Calculated properties

formula & symmetry & system & functional & remark & atomic volume [Å3/atom] & lab value \\
\hline
AgCu$_{7}$ & No. 166 & - & SevenNet-l3i5 (machine-learned potential) & - & 12.7 & - \\
BaCuPO4 & I-4 & - & DFT (r2SCAN) & - & 16.5 & - \\
WPt$_{3}$Se$_{8}$ & No. 12 & - & rev-vdW-DF2 & - & 21.3 & - \\
La3Li3Bi4 & I-43d & - & DFT (PBEsol) & - & 25.6 & - \\
C$_{8}$H$_{6}$Se$_{2}$ & No. 14 & under 1.5 GPa & PBEsol+D3(BJ) & - & 10.3 & - \\
GeBi$_{2}$Sb$_{2}$Se$_{7}$ & No. 164 & - & rVV10 & - & 28.2 & - \\
PbCdSn$_{2}$Te$_{4}$ & No. 10 & - & SCAN & - & 31.3 & - \\
CsLaCdSe$_{3}$ & No. 63 & - & DFT (PBEsol) & - & 33.0 & - \\
La$_{2}$RuAlO$_{6}$ & No. 148 & - & DFT (PBEsol) & - & 11.5 & - \\
Zr$_{3}$Ni$_{4}$Ge$_{4}$ & No. 71 & (001) biaxial strain, ε = +1.2% & SevenNet-l3i5 (machine-learned potential) & - & 15.5 & - \\
Mg$_{2}$Pt$_{9}$Ir & No. 123 & - & HISS & doubtful & 15.0 & - \\
C14H10 & P21 & - & rVV10 & - & 9.4 & volume 10.09 Å³/atom (diffraction) \\
TiRu$_{4}$Ge$_{3}$ & No. 47 & - & DFT (PBEsol) & - & 13.6 & - \\
CoAlPb & Pnma & - & DFT (r2SCAN) & - & 17.5 & - \\
Y2CoWO6 & R-3 & spins alternating (10-11) planes & DFT (r2SCAN) & doubtful: the cells may differ in a second way, such as a distortion that only some of them made, so their differences needn't come from the stated change & 11.8 & - \\
ytterbium(II) chloride & No. 58 & - & MACE-MPA-0 (machine-learned potential) & - & 27.9 & YbCl2 (Pbca): volume 25.61 Å³/atom (diffraction) \\